Compound & Symmetry & Case & Method & Remark & Result & expt. \\
\hline
Ti$_{2}$S & P$\bar{3}$m1 & - & r²SCAN+SOC & doubtful & average electron speed at the Fermi level 2.260 10⁵ m/s & - \\
H$_{2}$Cd$_{2}$O$_{3}$ & P$\bar{3}$m1 & - & vdW-DF-cx & - & volume per atom 11.1 Å3/atom & - \\
Cd$_{2}$AgAlTe$_{4}$ & I$\bar{4}$2m & - & PET-OMAD-S (machine-learned potential) & - & incompressibility 44 GPa & - \\
In4N3As & P3m1 & -3.6% uniaxial strain along [0001], other dimensions held & r²SCAN & doubtful: the k-mesh, or the interpolation on it, may be too coarse; without LO-TO splitting & ω$_{max}$(Γ) 561 cm-1 & - \\
W3Ge4 & I4/mmm & - & r²SCAN & - & volume per atom 15.1 Å3/atom & - \\
MnCo2Sn & Fm-3m & +1.12% shear strain between [110] and [001] & PBEsol & - & total magnetic moment per atom 1.25 μ_B/atom & unstrained MnCo2Sn (Fm-3m): saturation moment per atom = 1.27 μB (saturation magnetisation) \\
K$_{2}$Rb$_{2}$SSe & P4mm & - & HSE06 & - & strong-absorption onset (α = 10 μm⁻¹) 3.878 eV; optical reflectance for 589 nm light 10.03 %; index of refraction at 589 nm 1.927; absorption index k at 589 nm 0.000; index of refraction at 193 nm 1.584; absorption index k at 193 nm 1.008 & - \\
CoFeO$_{3}$ & R3c & - & MS1 & - & max. atomic spin moment m$_{s}$ 3.908 μB & - \\
BeIn$_{2}$SiN$_{4}$ & I$\bar{4}$2m & - & LDA & - & volume per atom 11.3 Å3/atom & - \\
ZrIr$_{2}$Zn & P4/mmm & biaxially strained by -1.5% in the (110) plane & LDA & - & volume per atom 14.6 Å3/atom & - \\
InSiTe$_{3}$ & P$\bar{3}$1m & - & HSE06+D3 & - & volume per atom 31.4 Å3/atom & - \\
Cu2ZnGeTe4 & I-4 & -0.5% biaxial strain in the (001) plane & r²SCAN+D3(BJ)-ATM+SOC & - & calculated energy gap 0.00 eV & - \\
Sc$_{2}$GaAlN$_{4}$ & C2/m & - & PBEsol & doubtful & electron band mass 0.43 m0 & - \\
Ga3AlAsSb3 & Pmm2 & - & HSE06 & doubtful: it includes the strain energy of another functional's geometry & ΔH$_{f}$ -0.31 eV per atom & - \\
AuMgBi & F-43m & at 3 GPa & WC & - & average DOS within approximately ±0.2 eV of the Fermi level 0.235 states/eV per atom; average electron speed at the Fermi level 8.664 10⁵ m/s & - \\
BaWS4 & I41/a & - & LDA & - & volume per atom 26.5 Å3/atom & - \\